DFT results

When Mg2Zn3S5 [R3m] (-3% biaxial strain in the (0001) plane) is calculated with PBEsol, the unit-cell parameter c is 48.61 Å, the density ρ is 3.414 g cm⁻³, the average nearest-neighbor distance ⟨d_NN⟩ is 2.328 Å, the shortest Mg–neighbor distance in the first coordination shell is 2.373 Å, the distance from Mg to its farthest first-shell neighbor is 2.442 Å and the strain perpendicular to the (0001) plane is 2.160 %.
We ran PBE+D3(BJ) on In2BiF [P4/nmm, No. 129] ((001) plane strained biaxially by -2.4%) (remark: doubtful) and found that its unit-cell parameter c is 12.41 Å and its strain perpendicular to the (001) plane is 0.996 %.
We ran PBEsol on K2CoNiF6 [P4/mmm, No. 123] ((001) plane strained biaxially by +1%) (remark: doubtful: the cells may be in different spin or electronic states, so their differences needn't come from the stated change) and found that its unit-cell parameter c is 7.909 Å, its density ρ is 3.999 g cm⁻³, its average nearest-neighbor distance ⟨d_NN⟩ is 2.150 Å, its shortest Co–neighbor distance in the first coordination shell is 2.003 Å, its distance from Co to its farthest first-shell neighbor is 2.017 Å and its strain perpendicular to the (001) plane is -1.903 %.
When InGa2AlAs4 [P-4m2, No. 115] (-2.4% strain applied along the [100] axis) is calculated with PBEsol, the unit-cell parameter c is 11.68 Å, the density ρ is 5.086 g cm⁻³, the average nearest-neighbor distance ⟨d_NN⟩ is 2.466 Å, the shortest As–neighbor distance in the first coordination shell is 2.440 Å, the distance from As to its farthest first-shell neighbor is 2.598 Å and the average lateral strain is 0.584 %.
When Ba2NbSnO6 [P4/mmm, No. 123] ((001) plane strained biaxially by -1.5%) is calculated with PBEsol (remark: doubtful), the unit-cell parameter c is 8.364 Å, the distance from O to its farthest first-shell neighbor is 2.170 Å and the strain perpendicular to the (001) plane is 0.536 %.
Measurements on unstrained SiC (6H, P63mc) find a = 3.081, c = 15.092 Å and a density of 3.217 g/cm³ (X-ray). We ran PBE on 6H-SiC [P6_3mc, No. 186] ((10-10) plane strained biaxially by +2%) and found that its unit-cell parameter c is 15.48 Å, its density ρ is 3.070 g cm⁻³, its average nearest-neighbor distance ⟨d_NN⟩ is 1.901 Å, its shortest C–neighbor distance in the first coordination shell is 1.900 Å, its distance from C to its farthest first-shell neighbor is 1.936 Å and its strain perpendicular to the (10-10) plane is -0.606 %.
We ran PBE on Al2NP [P3m1, No. 156] ((10-10) plane strained biaxially by -0.75%) and found that its unit-cell parameter c is 5.751 Å, its density ρ is 2.716 g cm⁻³, its average nearest-neighbor distance ⟨d_NN⟩ is 2.030 Å, its shortest Al–neighbor distance in the first coordination shell is 1.903 Å, its distance from Al to its farthest first-shell neighbor is 2.081 Å and its strain perpendicular to the (10-10) plane is 0.531 %.
Experimentally, AgAuF4 (I4/mcm) has a = 5.791, c = 10.817 Å (synchrotron powder XRD). We ran r2SCAN on AgAuF4 [I4/mcm, No. 140] (remark: doubtful) and found that its unit-cell parameter c is 10.77 Å and its average nearest-neighbor distance ⟨d_NN⟩ is 2.049 Å.
Measurements on unstrained ScRu2 (MgZn2 type (C14), P63/mmc) find a = 5.195, c = 8.525 Å. We ran r2SCAN on hexagonal Laves phase ScRu2 ((10-10) plane strained biaxially by +2.25%) and found that its unit-cell parameter c is 8.825 Å, its density ρ is 8.288 g cm⁻³, its average nearest-neighbor distance ⟨d_NN⟩ is 2.640 Å, its shortest Ru–neighbor distance in the first coordination shell is 2.452 Å, its distance from Ru to its farthest first-shell neighbor is 2.691 Å and its strain perpendicular to the (10-10) plane is -2.558 %.
When Sr2ZrRuO6 [I4/m, No. 87] ((100) plane strained biaxially by -2.4%) is calculated with PBE, the unit-cell parameter c is 7.968 Å, the density ρ is 5.966 g cm⁻³, the average nearest-neighbor distance ⟨d_NN⟩ is 2.105 Å, the shortest Zr–neighbor distance in the first coordination shell is 2.032 Å, the distance from Zr to its farthest first-shell neighbor is 2.086 Å and the strain perpendicular to the (100) plane is 2.136 %.
When GaAl6P7 [R3m, No. 160] (+3% strain applied along the [1-100] axis) is calculated with PBEsol, the unit-cell parameter c is 65.88 Å, the density ρ is 2.567 g cm⁻³, the average nearest-neighbor distance ⟨d_NN⟩ is 2.369 Å, the shortest P–neighbor distance in the first coordination shell is 2.362 Å, the distance from P to its farthest first-shell neighbor is 2.399 Å and the average lateral strain is -0.752 %.
When Pb4SnS3Se2 [I4mm, No. 107] (+0.5% strain applied along the [100] axis) is calculated with r2SCAN, the unit-cell parameter c is 30.29 Å, the density ρ is 7.234 g cm⁻³, the average nearest-neighbor distance ⟨d_NN⟩ is 2.889 Å, the shortest Sn–neighbor distance in the first coordination shell is 2.736 Å, the distance from Sn to its farthest first-shell neighbor is 3.268 Å and the average lateral strain is -0.140 %.
As measured, unstrained RbLaS2 (R-3m) has c = 22.93 Å (X-ray diffraction). We ran r2SCAN on RbLaS2 [R-3m, No. 166] ((10-10) plane strained biaxially by +1.2%) and found that its unit-cell parameter c is 23.24 Å, its density ρ is 3.814 g cm⁻³, its average nearest-neighbor distance ⟨d_NN⟩ is 3.043 Å, its shortest La–neighbor distance in the first coordination shell is 2.919 Å, its distance from La to its farthest first-shell neighbor is 2.936 Å and its strain perpendicular to the (10-10) plane is -0.757 %.
When In2Ga2As3P [P3m1] (+2% biaxial strain in the (10-10) plane) is calculated with PBEsol, the unit-cell parameter c is 13.83 Å, the density ρ is 5.108 g cm⁻³, the average nearest-neighbor distance ⟨d_NN⟩ is 2.501 Å, the shortest As–neighbor distance in the first coordination shell is 2.497 Å, the distance from As to its farthest first-shell neighbor is 2.674 Å and the strain perpendicular to the (10-10) plane is -1.310 %.
We ran PBE+D3(BJ) on BiSbTe3 [R3m, No. 160] (-1.5% strain applied along the [11-20] axis) and found that its unit-cell parameter c is 30.19 Å, its density ρ is 7.335 g cm⁻³, its average nearest-neighbor distance ⟨d_NN⟩ is 3.055 Å, its shortest Te–neighbor distance in the first coordination shell is 3.004 Å, its distance from Te to its farthest first-shell neighbor is 3.230 Å and its average lateral strain is 0.509 %.
When ScInO3 [P6_3/mmc, No. 194] ((10-10) plane strained biaxially by +3%) is calculated with PBEsol, the unit-cell parameter c is 12.91 Å, the density ρ is 5.242 g cm⁻³, the average nearest-neighbor distance ⟨d_NN⟩ is 2.092 Å, the shortest In–neighbor distance in the first coordination shell is 2.199 Å, the distance from In to its farthest first-shell neighbor is 2.280 Å and the strain perpendicular to the (10-10) plane is -2.925 %.
We ran PBE on FeCu [I4_1/amd, No. 141] (remark: doubtful) and found that its unit-cell parameter c is 6.975 Å.
When CsPbBr2I [P4/mmm, No. 123] ((100) plane strained biaxially by +0.8%) is calculated with PBEsol, the unit-cell parameter c is 6.333 Å, the density ρ is 4.724 g cm⁻³, the average nearest-neighbor distance ⟨d_NN⟩ is 3.234 Å, the shortest Pb–neighbor distance in the first coordination shell is 2.935 Å, the distance from Pb to its farthest first-shell neighbor is 3.167 Å and the strain perpendicular to the (100) plane is -0.199 %.
When CuSnO2 [P4mm, No. 99] is calculated with PBE+D3(BJ) (remark: doubtful), the unit-cell parameter c is 4.060 Å.
Measurements on unstrained Ti (α, hcp, P63/mmc) find a = 2.95, c = 4.72 Å (phase stable below 880 C) and a density of 4.51 g/cm³ (293 K). We ran PBEsol on α-Ti [P6_3/mmc, No. 194] (+3% strain applied along the [11-20] axis) and found that its unit-cell parameter c is 4.540 Å, its density ρ is 4.740 g cm⁻³, its average nearest-neighbor distance ⟨d_NN⟩ is 2.817 Å, its shortest Ti–neighbor distance in the first coordination shell is 2.817 Å, its distance from Ti to its farthest first-shell neighbor is 2.984 Å and its average lateral strain is -1.065 %.
We ran PBEsol on KLaZr2O6 [I-42m, No. 121] ((100) plane strained biaxially by +3%) and found that its unit-cell parameter c is 8.642 Å, its density ρ is 5.367 g cm⁻³, its average nearest-neighbor distance ⟨d_NN⟩ is 2.208 Å, its shortest O–neighbor distance in the first coordination shell is 2.088 Å, its distance from O to its farthest first-shell neighbor is 2.182 Å and its strain perpendicular to the (100) plane is -2.704 %.
When Al4As3Sb [R3m, No. 160] ((10-10) plane strained biaxially by +1.2%) is calculated with PBEsol, the unit-cell parameter c is 40.68 Å, the density ρ is 3.807 g cm⁻³, the average nearest-neighbor distance ⟨d_NN⟩ is 2.496 Å, the shortest Sb–neighbor distance in the first coordination shell is 2.590 Å, the distance from Sb to its farthest first-shell neighbor is 2.673 Å and the strain perpendicular to the (10-10) plane is -0.789 %.
We ran PBE on K2ClBr [R-3m, No. 166] (+1.5% strain applied along the [11-20] axis) and found that its unit-cell parameter c is 22.49 Å, its density ρ is 2.307 g cm⁻³, its average nearest-neighbor distance ⟨d_NN⟩ is 3.229 Å, its shortest Br–neighbor distance in the first coordination shell is 3.309 Å, its distance from Br to its farthest first-shell neighbor is 3.321 Å and its average lateral strain is -0.454 %.
When HfTi2NbN4 [P4mm] (-1.5% biaxial strain in the (100) plane) is calculated with PBEsol, the unit-cell parameter c is 8.537 Å, the density ρ is 8.780 g cm⁻³, the average nearest-neighbor distance ⟨d_NN⟩ is 2.081 Å, the shortest Ti–neighbor distance in the first coordination shell is 2.004 Å, the distance from Ti to its farthest first-shell neighbor is 2.166 Å and the strain perpendicular to the (100) plane is 1.116 %.
We ran PBE on MoWN2 [P3m1] (+1% biaxial strain in the (10-10) plane) and found that its unit-cell parameter c is 23.18 Å, its density ρ is 12.44 g cm⁻³, its average nearest-neighbor distance ⟨d_NN⟩ is 2.186 Å, its shortest N–neighbor distance in the first coordination shell is 2.179 Å, its distance from N to its farthest first-shell neighbor is 2.217 Å and its strain perpendicular to the (10-10) plane is -0.665 %.
When Fe2Ni [P-3m1, No. 164] ((10-10) plane strained biaxially by -0.75%) is calculated with PBEsol, the unit-cell parameter c is 2.399 Å, the density ρ is 8.685 g cm⁻³, the average nearest-neighbor distance ⟨d_NN⟩ is 2.396 Å, the shortest Ni–neighbor distance in the first coordination shell is 2.399 Å, the distance from Ni to its farthest first-shell neighbor is 2.443 Å and the strain perpendicular to the (10-10) plane is 0.648 %.
We ran PBEsol on Al2CTe [R3m, No. 160] (-3% strain applied along the [1-100] axis) and found that its unit-cell parameter c is 20.14 Å, its density ρ is 4.323 g cm⁻³, its average nearest-neighbor distance ⟨d_NN⟩ is 2.130 Å, its shortest Al–neighbor distance in the first coordination shell is 1.933 Å, its distance from Al to its farthest first-shell neighbor is 2.093 Å and its average lateral strain is 0.575 %.
As measured, unstrained WB2 (P63/mmc) has a = 2.984, c = 13.886 Å (polycrystal, powder XRD). As measured, unstrained WB2 (hexagonal) has a density of 12.75 g/cm³. When omega-WB2 ((10-10) plane strained biaxially by -0.5%) is calculated with PBE, the unit-cell parameter c is 13.99 Å, the density ρ is 12.38 g cm⁻³, the average nearest-neighbor distance ⟨d_NN⟩ is 1.936 Å, the shortest B–neighbor distance in the first coordination shell is 1.738 Å, the distance from B to its farthest first-shell neighbor is 1.859 Å and the strain perpendicular to the (10-10) plane is 0.272 %.
When β-quartz GeO2 [P6222] (at 6 GPa) is calculated with PBE (remark: doubtful), the unit-cell parameter c is 6.016 Å, the average nearest-neighbor distance ⟨d_NN⟩ is 1.749 Å and the mean bond length between the Ge site and its 4 nearest neighbours is 1.749 Å.
When TaNbC2 [P-6m2, No. 187] ((10-10) plane strained biaxially by +2.25%) is calculated with PBEsol, the unit-cell parameter c is 5.839 Å, the density ρ is 10.61 g cm⁻³, the average nearest-neighbor distance ⟨d_NN⟩ is 2.266 Å, the shortest C–neighbor distance in the first coordination shell is 2.264 Å, the distance from C to its farthest first-shell neighbor is 2.292 Å and the strain perpendicular to the (10-10) plane is -1.452 %.
We ran PBEsol on TiRu [P-6m2, No. 187] (remark: doubtful) and found that its unit-cell parameter c is 3.992 Å.
Experiment gives unstrained Be3Ti (NbBe3 type, R-3m) a = 4.49, c = 21.32 Å. Experiment gives unstrained Be3Ti (R-3m) a density of 3.008 g/cm³ (X-ray density). When Be3Ti [R-3m, No. 166] (+1.6% strain applied along the [11-20] axis) is calculated with PBEsol, the unit-cell parameter c is 21.05 Å, the density ρ is 3.073 g cm⁻³, the average nearest-neighbor distance ⟨d_NN⟩ is 2.251 Å, the shortest Be–neighbor distance in the first coordination shell is 2.129 Å, the distance from Be to its farthest first-shell neighbor is 2.274 Å and the average lateral strain is -0.318 %.